[PBE] WSSe (space group R3m, #160), two-dimensional structure, N = 2 layers: hole mass (harmonic mean over directions) = 0.917 m_e
[LDA] TiSnSSe3 (space group Pm, #6), two-dimensional structure, 1L: work function = 5.9 eV
[PBEsol] LiNbO3-type ZnGeO3 (space group R3c, #161), (11-20) slab, 5.0 Å thin film: ionization potential = 6.5 eV
[HSE06@PBE] YTeCl (space group P6_3mc, #186), (11-20) slab, 6.4 Å thin film: ionization potential = 5.4 eV
[MACE-MPA-0 (machine-learned potential)] zinc-blende CdTe (space group F-43m): volume = 37 Å³/atom [measured: volume = 34.01 Å³/atom (diffraction)]
[HSE06@PBE] CdZnSSe (space group Pmc2_1, #26), (010) slab, 14.1 Å thin film: calculated band gap = 2.3 eV [measured: Cd0.5Zn0.5S0.5Se0.5 (wurtzite, P63mc): band gap = 2.45 eV (film, 300 K, optical transmission)]
[MACE-MPA-0 (machine-learned potential)] Ga2PSb (space group P3m1, #156): volume = 26 Å³/atom
[HSE06] Ba3HfTi2O9 (space group Pmm2, #25): calculated widest gap near the Fermi level = 3.667 eV, calculated gap between filled and empty levels = 3.667 eV
[HSEsol] HgZnSiS4 (space group I-4, #82), Ge replacing Si (GeSi), 1 in every 8 substituted: calculated widest gap near the Fermi level = 2.680 eV, calculated gap between filled and empty levels = 2.680 eV
[PBE0] InGaSe2 (space group P-3m1), under -1.2% of biaxial strain in the (0001) plane: calculated widest gap near the Fermi level = 2.167 eV, calculated gap between filled and empty levels = 2.167 eV
[HSE06] Mo2S2SeTe (space group P3m1, #156): calculated gap between filled and empty levels = 0.019 eV
[LDA] CoAl6 (space group I4/mmm), Au substituting for Co, 1 in 5: density of states within about 0.4 eV of the Fermi level = 0.436 states/eV per atom
[TPSS] Pb2SSe (space group R3m, #160), (11-20) slab, 8.4 Å thin film: ionization potential = 4.5 eV
[PBEsol] Li2ClBr (space group P4/mmm, #123), Ca replacing Li (CaLi) (next to 2 Br and 4 Cl), 1 in every 16 substituted (remark: doubtful: it includes the strain energy of another functional's geometry): substitution energy = 1.7 eV
[PBE] WMoN2 (space group P3m1, #156), S replacing N (SN) (site 3 of 4), -1.6% equibiaxial strain parallel to (0001), S doping level 25%: density of states within about 0.4 eV of the Fermi level = 0.534 states/eV per atom
[vdW-DF-cx] CaIn (space group I4/mmm, #139), neutral C interstitial defect (C_i), supercell of 32 atoms, under indium-rich conditions (remark: doubtful: it includes the strain energy of another functional's geometry): formation energy = 1.7 eV
[r2SCAN+rVV10] beta-Ga2O3 (space group C2/m, #12), (100) slab, 17.9 Å thin film: calculated band gap = 2.9 eV [measured: bulk Ga2O3 (β, C2/m): optical gap = 4.7 eV (single crystal, (100) face, UV transmission)]
[LDA] δ′-Ti2N (space group I4_1/amd, #141), (001) slab, 4.4 Å thin film: work function = 3.2 eV
[PBEsol] Cu2Sb-type MnAlGe (space group P4/nmm, #129): volume = 14 Å³/atom [measured: volume = 15.15 Å³/atom (diffraction)]
[PET-MAD-S 1.6 (machine-learned potential)] In2Al2N3P (space group Cm, #8), neutral vacant P site (VP), pure-element reservoirs, 32-atom supercell: formation energy = 2.4 eV
[PBEsol] WP2 (space group C2/m, #12), (100) slab, 3.7 Å thin film: mean distance to the nearest neighbour = 2.422 Å, distance between the film's outermost nuclei = 1.907 Å, shortest distance between two atoms = 2.416 Å
[LDA] tetragonal WSi2, (001) slab, 11.7 Å thin film: work function = 4.7 eV [measured: WSi2 (I4/mmm): work function = 4.62 eV]
[MEAM (force field)] L10 CoPt, (110) slab, 9.5 Å thin film: surface energy = 2.4 J/m2
[PET-OMat-S (machine-learned potential)] MgSb2 (space group P2_1/m, #11): bulk modulus = 33 GPa